Computed values

ZnSiPSb [#9], +1.5% isotropic strain within the (001) plane by DFT (PBEsol) -> computed minimum direct band gap 0.615 eV
Bi3AlGa3As [#6], at the lattice parameters of Ga3AlSb3As by DFT (PBEsol) -> density of states within about 0.2 eV of the Fermi energy 0.072 states/eV per atom
In3P2As [P-4m2] by DFT (PBEsol) -> compression modulus 63 GPa
ordered AlP0.75As0.25 [#115], +2% biaxial strain in (001), no Poisson relaxation by DD-RSH-CAM -> computed minimum direct band gap 2.243 eV
CuLi4NBrCl [#44], +1% biaxial strain in (010), no Poisson relaxation by GW (G0W0@r2SCAN) -> computed electronic band gap 2.23 eV
InSc2YN [#123] by DFT (r2SCAN) -> lattice parameter along the a axis 4.503 angstrom, length of lattice vector c 4.750 angstrom, volumetric mass density 5.305 g/cc, mean nearest-neighbour distance 2.463 angstrom
1T-HfSe2 [P-3m1] by r2SCAN+D3(BJ) (remark: doubtful) -> lattice contribution to the c-axis thermal conductivity at room temperature 1.919 W/(m·K)
ordered Sn0.25Si0.75 [#156], -3% strain along the [0001] axis, no transverse cell relaxation by GFN1-xTB (tight binding) -> strain energy per atom 10.86 meV per atom, uniaxial stress (tension positive) -4.932 GPa
NiBa2Ge [#160], at the lattice parameters of Ba2PdGe by hybrid DFT (HSE06) -> computed electronic band gap 0.00 eV
ordered GeS0.2Se0.6Te0.2 [#160] by DFT (r2SCAN) -> formation energy per atom -0.13 eV/atom
Fe2P2O7 [#12] by PBEsol+U -> largest atomic spin magnetic moment 3.842 μB
MoWTaTi [#47] by rSCAN -> V/N 16.2 Å³ per atom
Fe2Sr2OS2Cl2 [#139], -2% uniaxial deformation along [001] by DFT (r2SCAN) (remark: without LO-TO splitting) -> highest phonon wavenumber at q = 0 (without LO–TO splitting) 347 1/cm
AsCu3 [#221], under 3 GPa by SCAN -> V/N 12.3 Å³ per atom; vs observed: AsCu3 (P-3c1) at ambient pressure: volume = 13.48 Å³/atom (diffraction)
BaCuBSe3 [C2/m], at 4 GPa by r2SCAN+D3(BJ)-ATM+SOC -> computed electronic band gap 0.90 eV
Sr2AuP [Fm-3m] by PET-OMat-S (machine-learned potential) (remark: without LO-TO splitting) -> highest phonon wavenumber at q = 0 (without LO–TO splitting) 138 1/cm
rock-salt ZnSe by DFT (PBEsol) -> formation energy per atom -0.41 eV/atom; vs observed: ZnSe (F-43m): formation enthalpy = -163 kJ/mol (298 K)
Mo5Sc [#65] by DFT (PBEsol) -> density of states within about 0.2 eV of the Fermi energy 0.586 states/eV per atom, Hill shear modulus 97.38 GPa, Young's modulus (Voigt–Reuss–Hill average) 254.4 GPa, VRH Poisson's ratio 0.306, longitudinal wave velocity of the polycrystalline aggregate 6.165 km/s, polycrystalline shear wave velocity 3.257 km/s
WNb3 [#223], +3.38% shear deformation between [001] and [110] by DFT (PBEsol) (remark: without LO-TO splitting) -> highest phonon wavenumber at q = 0 (without LO–TO splitting) 259 1/cm
Co2B [#140] by DFT (r2SCAN) (remark: without LO-TO splitting) -> highest phonon wavenumber at q = 0 (without LO–TO splitting) 529 1/cm
GaRbH4 [#216] by GAM -> formation energy per atom -0.12 eV/atom
Sb3InSe2S2Te2 [Cm] by M05-2X -> computed electronic band gap 2.54 eV
BiGaS3 [#11] by vdW-DF3-opt1 (remark: doubtful: it relaxed to a cell whose proportions differ from the given one's by over 8%) -> formation energy per atom -0.54 eV/atom
Zr3Hf3As3P2N [#8] by DFT (r2SCAN) -> formation energy per atom -1.39 eV/atom